Compound; Space group; Case; Theory; Remark; Result; measured
Fe5Ni; P-6m2; -; MACE-MPA-0 (machine-learned potential); not the ground state; enthalpy of formation 0.11 eV/atom; -
CuInW2O8; C2/c; -; DFT (PBEsol); -; cell volume per atom 11.5 Å³ per atom; volume 11.68 Å³/atom (diffraction)
NbTeSe; -; atomically thin sheet; rSCAN; -; electronic density of states near the Fermi level (within about 0.2 eV) 0.987 states/eV per atom; -
Li2AuGe; F-43m; lattice parameters set to Li2AuSn values; DFT (PBEsol); without LO-TO splitting; highest optical phonon frequency at Γ 325 cm^-1; -
zinc-blende ZnS; F-43m; +2% biaxial strain in the (001) plane, other dimensions held; DFT (PBEsol); -; total (electronic + ionic) dielectric constant 9.5; unstrained ZnS (cubic, F-43m): static permittivity 8.37 (single crystal, 298 K)
ordered ZnSn0.5Ge0.5O3; R3; (0001) in-plane biaxial strain of -0.75%; DFT (PBE); -; ε_⊥ (normal to the (0001) plane) 0.632 %; -
CuSe; P63/mmc; initialized in the NiAs-type phase; PW91; doubtful: it includes the strain energy of another functional's geometry; total energy with respect to the P63/mmc structure 73.60 meV per atom; -
ScBi2AlO6; R3; (0001) in-plane biaxial strain of +1%; DFT (PBE); -; "unit-cell parameter a 5.661 Å; c 14.03 Å; crystallographic density D_x 7.499 g/cm^3; nearest-neighbor distance averaged over all atoms 2.040 Å; minimum first-shell coordination distance d_min of O 1.926 Å; largest O–ligand distance in the first coordination shell 2.052 Å"; -
V4InC3; P63/mmc; (0001) in-plane biaxial strain of +3%; DFT (PBE); -; ε_⊥ (normal to the (0001) plane) -1.909 %; -
ordered Si2.5Ge0.5N4; Cc; uniaxial [100] strain of -2.4%; r2SCAN meta-GGA; -; "largest N–ligand distance in the first coordination shell 1.840 Å; mean ε_trans 0.586 %"; -
SiO2; P6222; -; vdW-DF2; -; calculated E_g^dir 5.695 eV; SiO2 (P42/mnm): optical gap 8.75 eV (single crystal, 290 K, optical absorption threshold)
ordered In0.75Ga0.25Se0.5S0.5; P3m1; (0001) in-plane biaxial strain of +1.5%; PBE+D3; -; calculated E_g^dir 0.313 eV; -
FeCl2; C2/m; +0.5% uniaxial strain along [010]; WC; not the ground state; net magnetization 0.00 μB per atom; unstrained FeCl2 (R-3m): saturation moment per atom 1.467 μB (single crystal, in a saturating field, 4.2 K, saturation magnetisation above the metamagnetic transition)
AlOCl; Pmmn; uniaxial [100] strain of -2%; MACE-MPA-0+D3(BJ) (machine-learned potential); -; "strain energy 3.664 meV per atom; axial stress under uniaxial loading (tensile positive) -3.859 GPa"; -
NbMo3; Cmmm; -; DFT (PBE); -; cell volume per atom 16.3 Å³ per atom; -
Hf2N2O; P2/c; -; r2SCAN meta-GGA; -; enthalpy of formation -2.49 eV/atom; -
Ni2Cu3Al3; C2/m; -; r2SCAN meta-GGA; -; "unit-cell parameter a 8.552 Å; cell parameter along the b axis 3.950 Å; crystallographic density D_x 6.608 g/cm^3; nearest-neighbor distance averaged over all atoms 2.407 Å; lattice angle β of the conventional cell 111.3 deg; minimum first-shell coordination distance d_min of Ni 2.408 Å"; -
HfNb2N3; C2/m; -; r2SCAN meta-GGA; -; Hf-site bond length averaged over the 6 nearest neighbours 2.200 Å; -
TbMnHg3; Pm-3m; -; DFT (PBE); -; unit-cell parameter a 6.979 Å; -
ordered Ba0.5Sr0.5TiO3; P4/mmm; -; AM05; -; calculated bandgap energy 1.77 eV; Ba0.5Sr0.5TiO3 (alloy, Pm-3m): optical gap 3.05 eV (film, spin-coated at 5500 rpm on Si(100), annealed 850 C, reflectance Tauc plot)
pyrite-type HAlO2; -; -; SevenNet-l3i5 (machine-learned potential); -; cell volume per atom 6.9 Å³ per atom; HAlO2 (Pnma): volume 7.38 Å³/atom (diffraction)
AlB2-type YB2; P6/mmm; -; DFT (PBEsol); -; cell volume per atom 11.8 Å³ per atom; volume 12.12 Å³/atom (diffraction)
ferroelectric orthorhombic HfO2; -; -; PET-OMAD-S (machine-learned potential); -; bulk modulus 216 GPa; HfO2 (PbCl2 type, Pnma): bulk modulus 340 GPa
Cs2RbBiF6; Fm-3m; under biaxial strain of +1.6% in the (001) plane, other dimensions fixed; r2SCAN meta-GGA; -; "strain energy 2.010 meV per atom; mean in-plane normal stress in the tension-positive convention 1.164 GPa"; -
fcc Ca; Fm-3m; -; DFT (PBEsol); -; "electronic density of states near the Fermi level (within about 0.2 eV) 1.313 states/eV per atom; average band velocity magnitude at E_F 3.841 10⁵ m/s; direction-averaged Drude plasma frequency 4.282 eV; orientation-averaged ρλ product 11.83 10⁻¹⁶ Ω m²"; -
ordered W0.375Mo0.625N; P3m1; under uniaxial strain of +2.4% in the [0001] direction, other dimensions fixed; DFT (PBEsol); -; "electronic density of states near the Fermi level (within about 0.4 eV) 0.398 states/eV per atom; strain energy 13.03 meV per atom; axial stress under uniaxial loading (tensile positive) 17.94 GPa"; -
GaGeInO4; R3m; -; B3LYP; -; calculated bandgap energy 2.42 eV; -
Ni4TiSnO8; F-43m; -; r2SCAN meta-GGA; not the ground state; calculated bandgap energy 1.54 eV; -
Ga2Al2P3As; Pm; +2.4% biaxial strain in the (100) plane; rSCAN; -; cell volume per atom 21.9 Å³ per atom; -
SrPb; Cmcm; uniaxial [100] strain of +1%; DFT (PBEsol); -; "unit-cell parameter a 5.089 Å; cell parameter along the b axis 12.17 Å; c 4.599 Å; crystallographic density D_x 6.878 g/cm^3; nearest-neighbor distance averaged over all atoms 3.257 Å; minimum first-shell coordination distance d_min of Sr 3.426 Å"; SrPb (Cmcm): a = 5.018, b = 12.23, c = 4.648 Å (on the paper's own axes)
Ti2TaVSi4; Pmmm; uniaxial [100] strain of +1.2%; DFT (PBEsol); -; "electronic density of states near the Fermi level (within about 0.2 eV) 0.582 states/eV per atom; strain energy 0.915 meV per atom; axial stress under uniaxial loading (tensile positive) 1.868 GPa"; -
MgCdZn2O4; Amm2; -; DFT (PBEsol); -; cell volume per atom 13.5 Å³ per atom; -